Calculations on K3P in P63cm with HSEsol yield a formation enthalpy of -0.26 eV/atom.

With r²SCAN, we obtain for TiFeBeSi in F-43m, No. 216 an average volume per atom of 11.0 Å³/atom.

Calculations on Rb2AuAs in P3_121, No. 152 with r²SCAN yield a net magnetization of 0.00 μB/atom.

With r2SCAN+U, we obtain for KMn3O6 in Cmcm, No. 63 a volumetric mass density of 3.52 g cm⁻³ and an E_hull (compound itself excluded from the hull) of 4 meV per atom.

Calculations on CsMn2AsS in I4mm, No. 107 with PBE yield an average volume per atom of 24.5 Å³/atom.

With PBE, we obtain for SmPd5As in P4/mmm (remark: 4f levels left out) a theoretical bandgap of 0.00 eV.

Calculations on SrNiAs in P63/mmc with r²SCAN yield a volumetric mass density of 5.69 g cm⁻³, an E_hull (compound itself excluded from the hull) of 10 meV per atom, a cohesive energy per atom of 3.98 eV/atom and a DOS at EF of 0.70 per eV per atom.

With r2SCAN+rVV10, we obtain for Tl2PbTe2 in R-3m, No. 166 a net magnetization of 0.00 μB/atom.

With r²SCAN, we obtain for PbThF6 in P321 a formation enthalpy of -3.73 eV/atom.

Calculations on ScBe5C3F in R3m, No. 160 with PBEsol yield a volumetric mass density of 2.94 g cm⁻³.

With r2SCAN+rVV10, we obtain for Cs2HgCdF6 in Fm-3m, No. 225 a formation enthalpy of -2.51 eV/atom.

With r²SCAN, we obtain for Sc3Hf6Os3PtSi in P6_3/mmc, No. 194 an average volume per atom of 19.2 Å³/atom.

With r²SCAN, we obtain for LaMnAsH in P4/nmm (remark: the magnetic order is undecided) a maximum magnetic moment on an individual atom of 3.92 μ_B, a magnetic polarization J of 0.65 T, an unsigned degree of spin polarisation at EF of 92 % and an E(lowest non-FM order) − E(FM) of 1 meV per magnetic atom.

Calculations on Rb4Au7Sn2 in R-3m with PBE yield a formation enthalpy of -0.36 eV/atom.

Calculations on Fe2As in Pnma with r²SCAN yield a maximum magnetic moment on an individual atom of 2.93 μ_B, a magnetic polarization J of 0.00 T, an unsigned degree of spin polarisation at EF of 0.0 % and an E(lowest non-FM order) − E(FM) of -26.1 meV per magnetic atom. When Fe2As (P4/nmm) is measured, the ordered moment is 1.28 μB (for Fe, neutron diffraction).

With r2SCAN, by a search for non-collinear orders, we obtain for MnInGaS4 in P3m1, No. 156 a net magnetic moment (non-collinear calculation) of 0.00 μB per formula unit.

Calculations on Be2MnF6 in I4/mmm, No. 139 with r2SCAN+U yield an average volume per atom of 23.5 Å³/atom.

With r²SCAN, we obtain for LiGaSn2 in I4_1/amd, No. 141 an average volume per atom of 25.2 Å³/atom.

Calculations on Cs3NaTe in Pnma, No. 62 with PBE yield a volumetric mass density of 2.55 g cm⁻³, an E_hull (compound itself excluded from the hull) of 62 meV per atom and a cohesive energy per atom of 1.69 eV/atom.

With PBE, we obtain for LiPt in Fd-3m, No. 227 a theoretical bandgap of 0.00 eV.

With r2SCAN+D4, we obtain for Ag3PS4 (silver thiophosphate) in Pmn2_1, No. 31 an average volume per atom of 20.9 Å³/atom. As measured, Ag3PS4 (Pmn21) has a volume of 21.32 Å³/atom (diffraction).

With r²SCAN, we obtain for Y2OsAl4Ge2 in I4/mmm, No. 139 a formation enthalpy of -0.71 eV/atom.

With HSE06, we obtain for BeF2 in I-43m a theoretical bandgap of 10.40 eV.

With r²SCAN, we obtain for Mn2GeRuO6 in R3, No. 146 a maximum magnetic moment on an individual atom of 3.93 μ_B, a magnetic polarization J of 0.89 T and an E(lowest non-FM order) − E(FM) of 21 meV per magnetic atom.

With r2SCAN+rVV10, we obtain for Li2Ti2WOF14 in I4_1/a, No. 88 a modulus of elasticity in shear of 21 GPa and a Young's modulus (Y) of 52 GPa.

Calculations on Mn2VOF5 in P1 with r2SCAN+U yield an average volume per atom of 12.4 Å³/atom.

Calculations on W2TeSeS2 in Pm, No. 6 with r2SCAN+D4 yield a theoretical min. direct gap of 1.60 eV.

Calculations on Rb2MnCl5 in Cmc2_1, No. 36 with r2SCAN+U+rVV10 yield a net magnetization of 0.50 μB/atom.

Calculations on Pb2AlCl7 in Pmn2_1, No. 31 with r2SCAN+rVV10 yield an average volume per atom of 28.5 Å³/atom.

Calculations on perovskite gadolinium scandate with PBE yield a volumetric mass density of 6.52 g cm⁻³, an E_hull (compound itself excluded from the hull) of 16 meV per atom and a cohesive energy per atom of 6.93 eV/atom. Measurements on it find a density of 6.638 g/cm³ (perovskite, from unit-cell volume).

With r²SCAN, we obtain for BeAl2TiO6 in P2_1, No. 4 a formation enthalpy of -3.22 eV/atom.

Calculations on CrCoB in Pnma, No. 62 (non-spin-polarized) with r²SCAN yield a volumetric mass density of 7.65 g cm⁻³, a cohesive energy per atom of 4.98 eV/atom and a DOS at EF of 0.42 per eV per atom.